Simulation summary

Compound  Space group  System  Functional  Remark  Result  observed
Ag2LiCl2Br  P3m1  neutral Li vacancy, 24-atom cell  B3LYP  doubtful  net spin magnetic moment per cell 1 Bohr magnetons  -
KNbS3  R3m, No. 160  -  MS2  -  hole eff. mass (directional harmonic avg.) 0.696 m_e  -
TaVO5(010) surface  P21/m, No. 11  9.3 Å film  DFT-PBEsol  -  ionization potential 6.37 eV  -
orthorhombic Ag3Sn(100) surface  -  9.6 Å film  DFT (LDA)  -  calculated electronic band gap 0.00 eV  bulk Ag3Sn (Pmmn): band gap = 0 eV (a metal, no gap)
pyrite-type TiO2  Pa-3  -  PBEsol+U  -  calculated electronic band gap 1.87 eV  TiO2 (TiO2(B)): band gap = 3.0 eV (n-type)
rutile GeO2  P42/mnm  (100) surface, 11.2 Å film  SevenNet-0 (machine-learned potential)  -  surface energy 0.78 J/m2  -
WMoSi4  I41/amd  -  DFT-PBEsol  -  near-Fermi-level density of states (DOS, window half-width ≈ 0.4 eV) 0.125 states/eV per atom  -
ordered In0.25Al0.75N  P3m1, No. 156  point defect V_Al^0 (site 1 of 3), 32-atom cell  revPBE+D3(BJ)  doubtful: the moment doesn't fit the electron count, so bands are partly filled on this k-mesh  net spin magnetic moment per cell 2.002 Bohr magnetons; largest on-site spin moment 0.393 Bohr magnetons  -
α-tin monoxide  -  point defect H_O, under -0.75% of biaxial strain in the (001) plane, 12.5% H  PBEsol+D3(BJ)  -  near-Fermi-level density of states (DOS, window half-width ≈ 0.4 eV) 0.170 states/eV per atom  -
ordered Si2.5Ge1.5C  C2, No. 5  point defect Sn_Ge (site 1 of 2), 1 in 9  RPBE  doubtful: it includes the strain energy of another functional's geometry  substitution energy E_sub 0.46 eV  -
TiMoS4  P-6m2, No. 187  point defect Se_S (next to 3 Ti), 1 in 16  DFT (LDA)  doubtful  near-Fermi-level density of states (DOS, window half-width ≈ 0.4 eV) 0.236 states/eV per atom  -
TiTaGe2Si2  C2, No. 5  point defect Nb_Ta, 1 in 6  MACE-MPA-0 (machine-learned potential)  -  substitution energy E_sub -0.38 eV  -
ordered InTe0.5S0.5  -  two-dimensional crystal  PBE+D3  -  electron affinity (EA) 3.57 eV  -
BeZn2S3(11-20) surface  P3m1, No. 156  3.7 Å film  DFT-PBEsol  -  electron affinity (EA) 3.00 eV  -
In2GaAsSb2(010) surface  Imm2, No. 44  11.4 Å film  DFT-PBEsol  -  surface energy 0.36 J/m2  -
Mg2ZnCd3O6  Cm, No. 8  -  DFT-PBEsol  -  enthalpy of formation -1.59 eV/atom  -
manganese diboride (MnB2)  P6/mmm, No. 191  -  DFT-PBE  not the ground state  cell parameter a 2.984 Å; unit-cell edge length c 2.933 Å  a = 3.009, c = 3.039 Å
MgSnN2  P3m1  under -2% of biaxial strain in the (0001) plane  PBE0  -  calculated width of the largest electronic gap close to E_F 1.454 eV; calculated energy gap between occupied and unoccupied states 1.454 eV  unstrained MgSnN2 (alloy, Fm-3m): band gap = 2.3 eV
ordered Hg0.5Cd0.5S0.5Te0.5(11-20) surface  P3m1, No. 156  8.7 Å film  DFT (r2SCAN)  -  calculated electronic band gap 1.42 eV  -
Pd3P2S8  P-3m1  -  DFT (LDA)  -  electron band mass 0.98 m_e  -
VNbO4(100) surface  I-4m2, No. 119  5.8 Å film  DFT (r2SCAN)  -  largest on-site spin moment 1.664 Bohr magnetons  -
lithium chloride (LiCl)  R-3m, No. 166  point defect Cu_i^0, under +1% of biaxial strain in the (111) plane, 32-atom cell  DFT-PBEsol  -  maximum host-atom displacement Δr_max 0.328 Å  -
L12 AuPd3  Pm-3m  (111) surface, 4.5 Å film  DFT-PBEsol  -  average nearest-neighbour interatomic distance 2.750 Å; distance between the top and bottom atomic planes of the slab 2.405 Å; minimum nearest-neighbour distance 2.742 Å  -
PtS2  -  sheet  DFT-PBEsol  -  ionization potential 6.33 eV  -